Zr3S3Se2Te (P3m1), -0.8% biaxial strain in the (0001) plane by rVV10 (remark: without LO-TO splitting) → highest phonon wavenumber at q = 0 (without LO–TO splitting) 319 1/cm
tetragonal ordered MgS0.5Se0.5 (P-4m2), +1% equibiaxial strain in (100) by PET-MAD-S 1.6 (machine-learned potential) → lattice thermal conductivity (κxx + κyy + κzz)/3 at room temperature 21.14 W/m-K, κ_lat ⊥ c at room temperature 22.86 W/m-K, c-axis phonon thermal conductivity κph at room temperature 17.71 W/m-K, Tr(κL)/3 at room temperature with zero isotopic mass variance 22.76 W/m-K
orthorhombic Sr2Cu2Ga (Immm) by BEEF-vdW → DOS within ~0.2 eV of EF 0.600 states/eV per atom
triclinic Tl3Ga3SeS2Te3 (P1), pressure: 1 GPa by r2SCAN+D3(BJ) → softest optical mode frequency at q = 0 (negative if unstable) 32.22 1/cm
rhombohedral InAl2CNO (R-3m) by MACE-MPA-0 (machine-learned potential) → softest optical mode frequency at q = 0 (negative if unstable) 66.22 1/cm
Ga3Al2P2Sb3 (R3m) by PBEsol → softest optical mode frequency at q = 0 (negative if unstable) 34.71 1/cm
triclinic Cu2HgCl3I (P1) by HSE06 → formation enthalpy -0.63 eV atom⁻¹
monoclinic VAu (P2/m) by PBEsol → G_VRH 73.75 GPa, isotropic Young's modulus in the Voigt–Reuss–Hill (VRH) scheme 197.3 GPa, Poisson's ratio νH in the Hill approximation 0.338, aggregate compressional wave velocity VP 4.656 km s⁻¹, polycrystalline shear wave velocity 2.304 km s⁻¹, elastic-constant Debye temperature TD 313.5 K
trigonal Sc2S2Te (P-3m1) by HSE06 → calculated band gap 1.64 eV
Al4BSb5 (Imm2) by r²SCAN (remark: doubtful) → conduction-band effective mass 0.19 m_0
orthorhombic NbW2Mo9 (Immm), -1.5% equibiaxial strain in (010) by r2SCAN+SOC → volume per atom 15.6 Å^3/atom
tetragonal Sr4Sb2O (I4mm), under uniaxial strain of -2% in the [001] direction by PBEsol → E_strain 1.700 meV atom⁻¹, applied uniaxial stress (σ > 0 for tension) -1.058 GPa
MgGeP2O8 (C2/m), -1% uniaxial strain along [001] by PBEsol → calculated direct gap Eg,dir 3.518 eV
monoclinic Cs2ScAlTe4 (C2), +3% equibiaxial strain in (001) by LDA → E_strain 5.613 meV atom⁻¹, average in-plane stress (tensile positive) 0.754 GPa
trigonal In2GaAs2Sb (P3m1), under uniaxial strain of +0.8% in the [0001] direction by r²SCAN → ⟨ε⊥⟩ -0.181 %
tetragonal Nb3Au2 (I4/mmm) by r²SCAN → volume per atom 17.7 Å^3/atom [experiment: volume 17.34 Å³/atom (diffraction)]
Ag2SrCdCl6 (R3) by MACE-MPA-0 (machine-learned potential) → compression modulus 35 GPa
CaS2 (I4/mcm) by PET-OMAD-S (machine-learned potential) → compression modulus 57 GPa
monoclinic ordered Ga0.5Al0.5As0.75Sb0.25 (C2), -3% equibiaxial strain in (001) by optB86b-vdW → volume per atom 23.8 Å^3/atom
rhombohedral ScAuO2 (R-3m) by rev-vdW-DF2 → directionally averaged hole effective mass (harmonic mean) 0.387 m_0
trigonal TaNb5S6 (P-31m), +3% equibiaxial strain in (0001) by HISS → DOS within ~0.4 eV of EF 0.469 states/eV per atom, average in-plane stress (tensile positive) 9.282 GPa
monoclinic Ge2BiSbSe5 (Cm) by SCAN (remark: doubtful: the gap is so narrow that the bands may be crossed or inverted) → calculated direct gap Eg,dir 0.299 eV
cubic ScAuZnIn (F-43m) by LDA → volume per atom 17.5 Å^3/atom
tetragonal Ru2CuZn (P4mm) by HSE06 → C13 150.1 GPa, C33 225.1 GPa, C44 132.5 GPa, Poisson's ratio νH in the Hill approximation 0.265, aggregate compressional wave velocity VP 5.665 km s⁻¹, polycrystalline shear wave velocity 3.206 km s⁻¹
trigonal ordered Cd0.75Zn0.25S0.25Te0.75 (P3m1) by r²SCAN (remark: without LO-TO splitting) → highest phonon wavenumber at q = 0 (without LO–TO splitting) 270 1/cm
trigonal Tl2AgIrCl6 (P-3m1), using the Cs2AgIrCl6 cell parameters by HSE06 → mean nearest-neighbor separation 2.570 Å, ⟨dNN⟩ (Tl site, 9-fold coordination) 3.542 Å
orthorhombic In4BAs5 (Imm2) by PBEsol → G_VRH 29.41 GPa, isotropic Young's modulus in the Voigt–Reuss–Hill (VRH) scheme 76.19 GPa, Poisson's ratio νH in the Hill approximation 0.295, calculated Vickers hardness (empirical relation) 4.441 GPa, aggregate compressional wave velocity VP 4.222 km s⁻¹, polycrystalline shear wave velocity 2.276 km s⁻¹
tetragonal LaRu2SiAs (I4mm), pressure: 6 GPa by r2SCAN+SOC → volume per atom 17.4 Å^3/atom
hexagonal Ta3WN4 (P-6m2) by HSE06 → formation enthalpy -0.98 eV atom⁻¹
tetragonal CsClF (I4/mmm) by PBEsol → C33 52.32 GPa, C44 5.27 GPa, Poisson's ratio νH in the Hill approximation 0.319, aggregate compressional wave velocity VP 2.910 km s⁻¹, polycrystalline shear wave velocity 1.500 km s⁻¹, elastic-constant Debye temperature TD 165.0 K
BeTe (F-43m), +1.5% biaxial strain in the (111) plane by TM → calculated band gap 1.87 eV [experiment: unstrained BeTe (F-43m): band gap 2.8 eV]
orthorhombic Ba2GeS4 (Ama2), using the Ba2SiS4 cell parameters by r²SCAN → softest optical mode frequency at q = 0 (negative if unstable) 41.57 1/cm, average ε∞ 4.597, long-wavelength index of refraction (isotropic average) 2.144